Cu2CrInO4 (C2/m, monoclinic) by evGW@r²SCAN (remark: not the ground state) => computed band gap 2.35 eV
GeSi5 (I-4m2, tetragonal), -1% uniaxial deformation along [110] by HSE06 hybrid DFT => computed band gap 1.00 eV
ordered BaMg0.5Cd0.5Pt2In (C222, orthorhombic) by HISS+SOC => computed band gap 0.00 eV
IrPt3 (Cmmm, orthorhombic) by HSE06 hybrid DFT => computed band gap 0.00 eV
Lu2C3N6 (R-3c, rhombohedral), +1.6% uniaxial deformation along [1-100] by RS-DDH => computed band gap 6.29 eV
LaCuAuAg (R3m, rhombohedral) by HSE06 hybrid DFT => computed band gap 0.00 eV
Zn8Se3Te5 (P3m1) by HSE06 hybrid DFT => computed band gap 1.50 eV
MoS2 (R-3m) by HSE06 hybrid DFT => computed band gap 0.00 eV
In6NP4As (R3, rhombohedral), biaxial ε_∥ = -2%, (0001) plane by r²SCAN0 => computed band gap 1.39 eV
CsMgBeBr5 (P1, triclinic), at the lattice parameters of CsMgBeCl5 by DFT (PBEsol) => computed band gap 4.29 eV
rutile molybdenum(IV) oxide by HSE06 hybrid DFT => computed band gap 0.00 eV
ordered GaP0.8Sb0.2 (R3m, rhombohedral), pressure: 4.5 GPa by HSE06 hybrid DFT => computed band gap 0.65 eV
Fe3Al (triiron aluminide) (Fm-3m, cubic), biaxial ε_∥ = -1%, (001) plane by HSE12s => computed band gap 0.00 eV [experimental value: unstrained Fe3Al (Fm-3m): band gap = 0 eV (metallic, no gap)]
MgSnF6 (magnesium hexafluorostannate) (R-3, rhombohedral) by HISS => computed band gap 9.10 eV
Zr2GeTiO8 (I-4, tetragonal) by HSE06 hybrid DFT => computed band gap 4.91 eV
NaLiTeO4 (I-4), +2.4% uniaxial strain along [110], other dimensions held by evGW0@r²SCAN => computed band gap 6.79 eV
MgCd2Be2Te5 (I-4m2), +1.12% shear strain between [001] and [110] by r²SCAN+D3(BJ) => computed band gap 2.11 eV
B2NP (R3m, rhombohedral), ε_biax = +4.5% in the (10-10) plane, all other strains zero by PBE0 => computed band gap 1.56 eV
Sr3Ca3GeS8 (R-3m) by DD-r²SCANH+SOC => computed band gap 2.12 eV
Ba2ZrS2Te2 (I4/mmm) by DFT (PBEsol) => computed band gap 0.00 eV
Ti5Cu3 (P4/mmm, tetragonal) by HSE06 hybrid DFT => computed band gap 0.00 eV
MgTi2O5 (magnesium dititanate) (Pmmn, orthorhombic) by GW (G₀W₀@HSE06) => computed band gap 5.93 eV [experimental value: MgTi2O5 (alloy, Cmcm): band gap = 3.4 eV]
CoMo3 (Immm), +0.5% uniaxial strain along [001] by HISS => computed band gap 0.00 eV
RbHgAlF6 (P312, trigonal), at the lattice parameters of RbHgGaF6 by HISS+SOC => computed band gap 6.07 eV